monoclinic BiSbGeO5 (space group Cm) was studied in MACE-MPA-0 (machine-learned potential), where its mean atomic volume equals 15.3 Å³ per atom.

Mo2Cr3Fe (space group R-3m) (at 12 GPa) was studied in PET-OMat-S (machine-learned potential), where its mean atomic volume equals 12.2 Å³ per atom.

Within SevenNet-l3i5 (machine-learned potential), SnO2 (space group Pbca) is found to have a mean atomic volume of 11.5 Å³ per atom. Experimentally, SnO2 (P42/mnm) has a volume of 11.92 Å³/atom (diffraction).

Within DFT (r2SCAN), monoclinic PbZn4S3Se2 (space group C2/m) is found to have a mean atomic volume of 19.9 Å³ per atom.

trigonal CaYZn2Ge2 (space group P-3m1) was studied in hybrid DFT (HSE06), where its mean atomic volume equals 21.2 Å³ per atom.

tetragonal YNi2Si2 (space group I4/mmm) was studied in DFT (PBEsol), where its mean atomic volume equals 14.6 Å³ per atom. Measurements on YNi2Si2 (I4/mmm) find a volume of 14.97 Å³/atom (diffraction).

Within hybrid DFT (HSE06), cubic AgAu4Sn (space group F-43m) is found to have a mean atomic volume of 19.8 Å³ per atom.

Within DFT (PBEsol), monoclinic Na4GaI2Cl3 (space group Cm) is found to have a mean atomic volume of 26.9 Å³ per atom.

CrCu5 (space group Cmmm) was studied in r²SCAN+rVV10 (remark: not the ground state), where its mean atomic volume equals 11.9 Å³ per atom.

Within hybrid DFT (HSE06), CdO (space group I4/m) (+1.2% uniaxial strain along [100]) is found to have a mean atomic volume of 19.4 Å³ per atom. In experiments on unstrained CdO (Fm-3m), the volume is 12.95 Å³/atom (diffraction).

orthorhombic LiSb3O4I2 (space group Amm2) was studied in PBEsol+D3, where its mean atomic volume equals 18.8 Å³ per atom.

hexagonal W3Se2Te4 (space group P-6m2) was studied in r²SCAN+rVV10, where its mean atomic volume equals 24.7 Å³ per atom.